| crystal | space group | case | functional | remark | result | experiment |
|---|---|---|---|---|---|---|
| MgCd5Te6 | Cm, #8 | (010) face, t_film = 20.6 Å | r²SCAN | - | surface energy per unit area 0.27 J m⁻² | - |
| NbRuRhAl | P4mm | - | r2SCAN+SOC | doubtful: it includes the strain energy of another functional's geometry | heat of formation -0.68 eV atom⁻¹ | - |
| Cr2B | Fddd, #70 | - | r2SCAN+rVV10 | - | density of states within about 0.4 eV of the Fermi energy 0.752 states/eV per atom | - |
| SrCuGaSi2 | I-4m2, #119 | neutral Cu(Si) center, supercell size: 25 atoms | PBEsol | - | density of states within about 0.4 eV of the Fermi energy 0.248 states/eV per atom | - |
| K5SrNa2Ag4As4 | P1, #1 | dopants far apart | vdW-DF-C09 | doubtful: it includes the strain energy of another functional's geometry | pairwise interaction energy ΔE_int (positive = repulsive) 0.067 eV | - |
| Ba2BiNbO6 | R3, #146 | neutral Nb(i) center, supercell size: 30 atoms | r²SCAN | doubtful | net μ_spin per cell 1 μB | - |
| Ga3PAs2 | Pm | neutral As vacancy (site 3 of 4), 24-atom cell | HSE06 | - | calculated electronic gap between occupied and empty levels 0.000 eV | - |
| L12 Pt3Ag | - | (311) face, t_film = 5.9 Å | HSE06 | - | density of states within about 0.2 eV of the Fermi energy 0.672 states/eV per atom | - |
| GaNbO4 | P2/c, #13 | (010) face, t_film = 16.7 Å | HISS+SOC | doubtful: it includes the strain energy of another functional's geometry | surface energy per unit area 1.29 J m⁻² | - |
| NbPdZn2 | P4/mmm, #123 | - | PBEsol | - | second-order elastic constant C13 158.9 GPa; second-order elastic constant C33 156.4 GPa; second-order elastic constant C44 110.6 GPa; Hill-averaged Poisson ratio 0.385; v_L (polycrystal) 4.769 km s⁻¹; speed of sound (shear waves, polycrystal) 2.061 km s⁻¹ | - |
| Na2SrO2 | P-3m1, #164 | (11-20) face, t_film = 7.5 Å | HISS+SOC | - | calculated electronic band gap 3.58 eV | - |
| Co5Pd3 | R3m, #160 | - | r²SCAN | - | density of states within about 0.4 eV of the Fermi energy 0.898 states/eV per atom; spin polarisation of the electronic states near the Fermi level -66.92 %; largest local magnetic moment (spin contribution) 2.103 μB | - |
| chalcopyrite ZnGeAs2 | I-42d | - | TM | - | calculated largest spacing between adjacent energy levels near the Fermi level 0.474 eV; calculated electronic gap between occupied and empty levels 0.474 eV | band gap 1.15 eV |
| Hf2NbMoC4 | R3m, #160 | (11-20) face, t_film = 4.8 Å | HSE06 | - | density of states within about 0.2 eV of the Fermi energy 0.222 states/eV per atom | - |
| wurtzite-derived Zn2PN3 | - | Se(N) center (next to 1 P), 1 of 18 replaced | PET-OMat-S (machine-learned potential) | - | substitutional energy 2.63 eV | - |
| BaNCOI | Pnma | (001) surface, 17.7 Å film | TM | doubtful: the result may have an error that comes from the set-up or the analysis | CBM depth below vacuum 1.94 eV | - |